Computed values

YScIn₂N₄ (110) [P4mm, tetragonal], 7.0 Å thick film by HSE12s → calculated minimum direct energy gap 1.845 eV
Ga₄NP₂As (112̄0) [P3m1, trigonal], 3.7 Å thick film by DFT (PBEsol) → calculated minimum direct energy gap 2.235 eV
ordered Sn₀.₅Ge₀.₂₅Si₀.₂₅ (010) [Pm, monoclinic], H-terminated 6.4 Å slab by HSE06 hybrid DFT → calculated minimum direct energy gap 2.603 eV
In₄NP₃, thin (112̄0)-oriented layer, around 10 Å in thickness by HSE06 hybrid DFT → calculated minimum direct energy gap 1.290 eV
K₂HgCl₄ (001) [C2/m, monoclinic], 20.6 Å thick film by DFT-LDA → calculated minimum direct energy gap 2.639 eV
MgTe [R3̄m, rhombohedral], nanosheet, 2L by rVV10 → calculated minimum direct energy gap 2.454 eV [measured: bulk MgTe (zincblende, F-43m): band gap 3.4 eV (direct, low temperature)]
YTaO4 [Pmn21], (110) surface, 9.7 Å film by r2SCAN meta-GGA (remark: doubtful: the cells may differ in a second way, such as a distortion that only some of them made, so their differences needn't come from the stated change) → calculated minimum direct energy gap 3.587 eV [measured: bulk YTaO4 (C2/c): optical gap 5.0 eV (single crystal, absorption edge from Tauc plots of polarized transmittance)]
SnPtO₄ [C2/m, monoclinic], nanosheet, 1L nanosheet by HSE06+D3 → calculated minimum direct energy gap 3.883 eV, harmonic mean of the directional hole effective masses 1.526 m_e
Ba₃SiI₂ (010) [Fddd, orthorhombic], 3.5 Å thick film by DFT (PBEsol) → calculated minimum direct energy gap 0.476 eV
Ba₅Bi₂O₂ (010) [C2/m, monoclinic], 8.3 Å thick film by HISS → calculated minimum direct energy gap 0.219 eV
ordered GaSe₀.₅S₀.₅ [R3m, rhombohedral], nanosheet, 2L by r2SCAN+D3(BJ) → calculated minimum direct energy gap 2.308 eV
ZnCN₂ (101̄0) [R3̄m, rhombohedral], 9.3 Å thick film by DFT (PBEsol) → calculated minimum direct energy gap 1.167 eV
SrAuBiSe₃ (110) [P2₁/m, monoclinic], 10.8 Å thick film by r2SCAN meta-GGA → calculated minimum direct energy gap 0.903 eV
FrLiZnPo2 [I-4m2], (100) surface, 6.8 Å film by HSE06 hybrid DFT → calculated minimum direct energy gap 1.371 eV
Zr2NiS4 [Cm], (010) surface, 5.5 Å film by r2SCAN+rVV10 → calculated minimum direct energy gap 0.294 eV
ordered In₀.₅Ga₀.₅S₀.₅Te₀.₅ [P3̄m1, trigonal], nanosheet, 2L by rVV10 (remark: doubtful: the gap is so narrow that the bands may be crossed or inverted) → calculated minimum direct energy gap 0.092 eV